We ran PET-OMat-S (machine-learned potential) on monoclinic Ga1 N4 Sc2 Y1 (C2/m, monoclinic) and found that its volume is 12.0 Å³ per atom.
We ran HSE06+D3(BJ) on AsF4 (P1) (at 4.5 GPa) and found that its volume is 11.9 Å³ per atom.
We ran PET-OMAD-S+D3(BJ) (machine-learned potential) on trigonal Be3 Hg3 S4 Se2 (P3m1, trigonal) and found that its volume is 19.4 Å³ per atom.
We ran MS-B86bl on C49 zirconium disilicide (-1.5% uniaxial strain parallel to [100]) and found that its volume is 16.6 Å³ per atom. Measurements on unstrained ZrSi2 (Cmcm) find a volume of 16.71 Å³/atom (diffraction).
We ran r²SCAN on orthorhombic ordered CdSe0.5Te0.5 (Pmmn, orthorhombic) and found that its volume is 25.6 Å³ per atom.
We ran PET-OMat-S (machine-learned potential) on cubic Co1 Mn1 Sn1 Ti1 (F-43m, cubic) ((001) biaxial strain, ε = +3%) and found that its volume is 14.6 Å³ per atom.
We ran DFT-LDA on tetragonal Ca2 N2 Pt1 (I4/mmm, tetragonal) and found that its volume is 15.0 Å³ per atom.
When ZrTi3Ge2 (I4mm) is calculated with DFT-LDA, the volume is 16.3 Å³ per atom.
We ran r2SCAN+rVV10 on orthorhombic ordered TlI0.5Cl0.5 (Amm2, orthorhombic) ((001) biaxial strain, ε = -0.5%) and found that its volume is 34.3 Å³ per atom.
When tetragonal Ag1 Cd1 Cu1 S4 Sn1 (I-4, tetragonal) is calculated with HSE, the volume is 23.1 Å³ per atom.
We ran HSE03+SOC on tetragonal Ga1 Mg1 Pt6 (P4/mmm, tetragonal) and found that its volume is 14.9 Å³ per atom.
When tetragonal In1 O1 Se2 Y1 (P4/nmm, tetragonal) is calculated with SevenNet-l3i5 (machine-learned potential), the volume is 21.7 Å³ per atom.
We ran PET-OMAD-S (machine-learned potential) on monoclinic ordered LiAlTe1.5Se0.5 (C2, monoclinic) and found that its volume is 27.7 Å³ per atom.
We ran r2SCAN+D3(BJ) on rhombohedral Br6 Mg1 Sn1 (R-3, rhombohedral) ((0001) biaxial strain, ε = +1.5%) and found that its volume is 28.7 Å³ per atom.
When cubic Ag1 Al6 Cu1 (Fm-3m, cubic) is calculated with PET-OMAD-S (machine-learned potential), the volume is 15.4 Å³ per atom.
When tetragonal C2 Hf3 N1 (I4/mmm, tetragonal) is calculated with HISS, the volume is 12.1 Å³ per atom.
When orthorhombic Au1 Nb3 Ta1 (Cmmm, orthorhombic) is calculated with GGA-PBEsol, the volume is 17.4 Å³ per atom.
When rhombohedral Al5 As3 In2 Sb4 (R3m, rhombohedral) is calculated with AM05, the volume is 28.2 Å³ per atom.
When Ba3SrNb2O9 (P-3m1) (-2.4% biaxial strain in the (0001) plane) is calculated with DFT-LDA, the volume is 14.8 Å³ per atom. In the lab, unstrained Ba3SrNb2O9 (P63/mmc) shows a volume of 16.33 Å³/atom (diffraction).
We ran r²SCAN on MgAlGaSnAs4 (I-4) (at 2 GPa) and found that its volume is 24.4 Å³ per atom.
We ran GGA-PBEsol on Ca8SnGeP2 (I4/mmm) (at 2 GPa) and found that its volume is 27.6 Å³ per atom.
We ran EAM (force field) on Pt3Pd5 (R-3m) and found that its volume is 14.7 Å³ per atom.
We ran r2SCAN+SOC on tetragonal Pd2 Pt1 Sc1 (P4/mmm, tetragonal) and found that its volume is 15.7 Å³ per atom.
When MgYPdAu (F-43m) is calculated with r²SCAN, the volume is 19.7 Å³ per atom.
When trigonal Al1 N4 Sc2 Y1 (P3m1, trigonal) is calculated with r²SCAN, the volume is 13.9 Å³ per atom.
We ran optB88-vdW on rhombohedral Al1 Pd2 Y1 (R-3m, rhombohedral) and found that its volume is 19.0 Å³ per atom.
We ran GGA-PBEsol on triclinic Ba2 O6 Pb3 Sn1 (P1, triclinic) and found that its volume is 20.9 Å³ per atom.
When hexagonal calcium monophosphide (P-6m2, hexagonal) is calculated with r²SCAN, the volume is 24.3 Å³ per atom.
We ran SevenNet-l3i5 (machine-learned potential) on cubic Au3 V1 (Pm-3m, cubic) and found that its volume is 17.6 Å³ per atom.
We ran r²SCAN on SiGe3N4 (Pm) and found that its volume is 14.0 Å³ per atom.
We ran HSE on monoclinic ordered In0.5Ga0.25Al0.25As0.75P0.25 (Cm, monoclinic) and found that its volume is 24.9 Å³ per atom.
We ran HSE12s on orthorhombic Pt1 Ta1 (Pmma, orthorhombic) and found that its volume is 16.0 Å³ per atom.